Computed values

MnPd (space group P4/mmm) by PBEsol → electronic density of states near the Fermi level (within about 0.4 eV) 0.540 states/eV per atom, largest local magnetic moment (spin contribution) 3.841 Bohr magnetons [experiment: MnPd (CuAuI type, P4/mmm): ordered moment 4.4 μB (for Mn, 298 K, neutron diffraction)]
CrB-type SiSr (space group Cmcm) by LAK (remark: doubtful: it includes the strain energy of another functional's geometry) → enthalpy of formation -0.46 eV per atom [experiment: formation enthalpy -103.4 kJ/mol (powder, 298 K, Knudsen effusion mass spectrometry and weight loss)]
Zn3HgSe2STe (space group Pm) by HSE06 → enthalpy of formation -0.64 eV per atom
CSi5 (space group P-6m2), ε = -3% along [1-100], all other strain components zero by MEAM (force field) (remark: without LO-TO splitting) → top zone-centre optical mode 817 cm-1
NbRu4TaTi2 (space group P4/mmm) by PBEsol → min. optical phonon freq. at Γ (imag. as negative) 112.6 cm-1, 300 K lattice-scattering resistivity in the basal plane 50.40 μΩ·cm, phonon-limited electrical resistivity ρc at room temperature 49.64 μΩ·cm, electron-phonon coupling constant λ 1.086, mean free path of electrons at room temperature 3.038 nm
AgLuPd2 (space group C2/m) by HSE06 → volume per atom 17.5 Å³ per atom
θ-Al2O3 (space group C2/m), ε = +2.4% along [100], all other strain components zero by DD-PBE0 → calculated Eg (direct) 8.040 eV [experiment: unstrained Al2O3 (R-3c): band gap 8.8 eV]
W2Re (space group Cmmm) by BLYP → electronic density of states near the Fermi level (within about 0.2 eV) 0.764 states/eV per atom